Calculated properties

- AgGe (I4/mmm): r2SCAN meta-GGA formation energy 0.4 eV atom⁻¹
- TiIr (P4/mmm): r2SCAN meta-GGA formation energy -0.9 eV atom⁻¹
- Mn$_6$Co$_6$Ga$_3$Ge (R$\bar{3}$m): r2SCAN meta-GGA formation energy -0.2 eV atom⁻¹
- Zr$_2$MnFe$_3$ (R$\bar{3}$m): r2SCAN meta-GGA formation energy -0.2 eV atom⁻¹
- ScPS$_4$ (P$\bar{1}$): r²SCAN+rVV10 formation energy -1.1 eV atom⁻¹
- orthorhombic MgSnN$_2$: r2SCAN meta-GGA formation energy -0.5 eV atom⁻¹
- Sc$_4$Ni$_3$Si (Pmm2): r2SCAN meta-GGA formation energy -0.6 eV atom⁻¹
- LaNiCl (R$\bar{3}$m): r²SCAN+rVV10 formation energy -1.4 eV atom⁻¹
- Tb3Rh2Cd3 (P-62m): r2SCAN meta-GGA formation energy -0.6 eV atom⁻¹
- CdIn$_2$GeN$_4$ (I$\bar{4}$2m): r2SCAN meta-GGA formation energy -0.1 eV atom⁻¹
- trirutile V$_2$WO$_6$: r2SCAN meta-GGA formation energy -2.5 eV atom⁻¹
- Tl$_4$Sn (R$\bar{3}$m): r²SCAN+rVV10 formation energy 0.0 eV atom⁻¹
- wolframite-type ZnWO$_4$: r2SCAN meta-GGA formation energy -2.1 eV atom⁻¹ [measured: formation enthalpy -1230.9 kJ/mol (monoclinic, 298 K)]
- NaZnAs (P4/nmm): r2SCAN meta-GGA formation energy -0.5 eV atom⁻¹
- Ti$_3$PbC$_2$ (P6$_3$/mmc): r2SCAN meta-GGA formation energy -0.8 eV atom⁻¹
- CoSeS (P2$_1$3): r2SCAN meta-GGA formation energy -0.4 eV atom⁻¹
- La$_3$Zn$_2$Ge$_2$ (Immm): r2SCAN meta-GGA formation energy -0.8 eV atom⁻¹
- Mg2SeS (P-4m2): r²SCAN+rVV10 formation energy -1.5 eV atom⁻¹
- LaPd$_3$S$_4$ (Pm$\bar{3}$n): r2SCAN meta-GGA formation energy -1.1 eV atom⁻¹
- MnFe$_4$Si$_3$ (Amm2): r2SCAN meta-GGA formation energy -0.3 eV atom⁻¹
- Hf2Mn (Fd-3m): r2SCAN meta-GGA formation energy -0.1 eV atom⁻¹
- MnAl$_2$Te$_4$ (I$\bar{4}$2m): r²SCAN+rVV10 formation energy -0.5 eV atom⁻¹
- V$_6$O$_{11}$ (P$\bar{1}$): HSE06 hybrid DFT formation energy -2.6 eV atom⁻¹ [measured: formation enthalpy -4099 kJ/mol, or -2.499 eV/atom (powder, 298.15 K, combustion calorimetry)]
- Magnéli phase V$_3$O$_5$ (P2/c): HSE06 hybrid DFT formation energy -2.7 eV atom⁻¹ [measured: formation enthalpy -1933 kJ/mol (298 K)]